Computed values

[HSE06+BSE] PH2F3 in Cmcm, at 1 GPa: Eb^exc of the direct-exciton ground state = 3.040 eV, optical gap (lowest bright exciton) = 5.506 eV, index of refraction at 589 nm (excitons included) = 1.513
[HSE06+BSE] lithium oxide in Fm-3m, under biaxial strain of -4.5% in the (110) plane: Eb^exc of the direct-exciton ground state = 0.993 eV, optical gap (lowest bright exciton) = 6.558 eV, index of refraction at 589 nm (excitons included) = 1.814; vs observed: unstrained Li2O (Fm-3m): refractive index = 1.644 (at 589 nm, handbook value)
[HSE06+BSE] magnesium hafnate in R-3: Eb^exc of the direct-exciton ground state = 0.992 eV, optical gap (lowest bright exciton) = 5.828 eV, index of refraction at 589 nm (excitons included) = 2.033
[HSE06+BSE] Cs2K3NaH4F2 in C2, under biaxial strain of +1.5% in the (001) plane: Eb^exc of the direct-exciton ground state = 1.027 eV, optical gap (lowest bright exciton) = 3.249 eV, index of refraction at 589 nm (excitons included) = 1.865
[HSE06+BSE] HgB2C8N8 in P-3m1, under biaxial strain of -1.5% in the (0001) plane: Eb^exc of the direct-exciton ground state = 1.983 eV, index of refraction at 589 nm (excitons included) = 1.645
[G0W0+BSE] SrScF5 in P-1: Eb^exc of the direct-exciton ground state = 2.130 eV, optical gap (lowest bright exciton) = 9.268 eV, index of refraction at 589 nm (excitons included) = 1.442
[HSE06+BSE] BaSc2HfO6 in R3: Eb^exc of the direct-exciton ground state = 0.772 eV, optical gap (lowest bright exciton) = 5.240 eV, index of refraction at 589 nm (excitons included) = 2.218
[HSE06+BSE] K3TeO3F3 in R3: Eb^exc of the direct-exciton ground state = 2.912 eV, optical gap (lowest bright exciton) = 2.775 eV